DFT results

r²SCAN gives a Ni-for-Cu substitution (Ni_Cu) in rhombohedral AlCu2PtSc4 [R-3m] (1 out of 8) a near-Fermi-level density of states (DOS, window half-width ≈ 0.4 eV) of 0.605 states/eV per atom. GGA-PBEsol gives tetragonal AlAu5Mg4 [P4/mmm] (remark: doubtful) a near-Fermi-level density of states (DOS, window half-width ≈ 0.4 eV) of 0.250 states/eV per atom. r²SCAN predicts that Ag substituting for In in Pt7In [Fm-3m] (1 in 4) has a near-Fermi-level density of states (DOS, window half-width ≈ 0.4 eV) of 0.980 states/eV per atom. GGA-PBEsol gives orthorhombic Ag4Al5Ca2 [Fmmm] a near-Fermi-level density of states (DOS, window half-width ≈ 0.4 eV) of 0.316 states/eV per atom. r²SCAN gives orthorhombic Co2RuSi3Ti3 [Amm2] (remark: doubtful: the average over energy may be far from the value at the Fermi level itself, and can even change the other way) a near-Fermi-level density of states (DOS, window half-width ≈ 0.4 eV) of 0.578 states/eV per atom. HSE06 gives a neutral In-on-Ba antisite defect (In_Ba) in trigonal Ag3Ba2In6 [P31m] (supercell of 33 atoms) a near-Fermi-level density of states (DOS, window half-width ≈ 0.4 eV) of 0.417 states/eV per atom. r2SCAN-L predicts that a C-for-B substitution (C_B) in hexagonal B6NbSc2 [P6/mmm] (16.7% C substitution) (remark: doubtful: the average over energy may be far from the value at the Fermi level itself, and can even change the other way) has a near-Fermi-level density of states (DOS, window half-width ≈ 0.4 eV) of 0.140 states/eV per atom. GGA-PBEsol gives a neutral vacant S site (Va_S) in tetragonal Ba2F2Fe2OS2 [I4/mmm] (supercell of 36 atoms) a near-Fermi-level density of states (DOS, window half-width ≈ 0.4 eV) of 0.378 states/eV per atom, a degree of spin polarisation around EF of -43.94 %, a total spin moment per cell of 29.64 μ_B and a largest on-site spin moment of 3.205 μ_B. GGA-PBEsol predicts that a neutral vacant Ta site (Va_Ta) in tetragonal AuPd9Ta2 [P4/mmm] (supercell of 24 atoms) has a near-Fermi-level density of states (DOS, window half-width ≈ 0.4 eV) of 0.746 states/eV per atom. HSE06 gives a neutral vacant Sc site (Va_Sc) (site 1 of 2) in orthorhombic C3FeSc3 [Cmcm] (supercell of 28 atoms) a near-Fermi-level density of states (DOS, window half-width ≈ 0.4 eV) of 0.238 states/eV per atom, a degree of spin polarisation around EF of 45.27 %, a total spin moment per cell of 8.938 μ_B and a largest on-site spin moment of 1.820 μ_B. EV93 predicts that Nb4Sn3 [I4/mmm] has a near-Fermi-level density of states (DOS, window half-width ≈ 0.4 eV) of 0.574 states/eV per atom. r²SCAN gives trirutile O6V2W a near-Fermi-level density of states (DOS, window half-width ≈ 0.4 eV) of 0.366 states/eV per atom, a degree of spin polarisation around EF of 99.19 % and a largest on-site spin moment of 1.566 μ_B. As measured, it has an ordered moment of 0.9 μB (for V, neutron powder diffraction).